Computed values

formula & symmetry & case & observed & method & remark & CBM effective mass [m_e] \\
\hline
K2NiF4-type strontium orthotitanate & - & - & - & DFT-r2SCAN & doubtful & 0.65 \\
Cd₃F₈Pb & Pm3̄m & - & - & GLLB-SC & - & 2.15 \\
zinc-blende indium phosphide & - & under uniaxial strain of -2.25% in the [001] direction & unstrained InP (F-43m): electron mass 0.077 m_e (at Γ) & DFT-PBE & - & 0.05 \\
thiogallate-type cadmium aluminum selenide & - & - & - & PBEsol+D3 & - & 0.18 \\
zinc-blende ZnSe & F4̄3m & under uniaxial strain of -2% in the [001] direction & unstrained ZnSe (F-43m): electron mass 0.13 m_e & WC & - & 0.09 \\
KO3Br & R3m & - & - & DFT-PBEsol & - & 0.65 \\
ordered ZnS₀.₅Te₀.₅ & P4̄m2 & biaxially strained by +1.2% in the (001) plane & - & DFT (LDA) & - & 0.12 \\
AlBP₂ & P4̄m2 & - & - & DFT (LDA) & - & 0.43 \\
AlHO₂ & Pmn2₁ & - & - & DFT-PBEsol & - & 0.39 \\
B3N2P & I-4m2 & - & - & DFT-PBEsol & - & 0.41 \\
zinc-blende gallium phosphide & - & at a pressure of 4 GPa & GaP (F-43m): electron mass 0.25 m_e (n-type, cyclotron mass, B along [100], pulsed-field cyclotron resonance) & DFT (LDA) & - & 0.31 \\
ordered Ta₀.₂₅Nb₀.₇₅RuSb & P4̄3m & - & - & DFT-PBEsol & - & 0.28 \\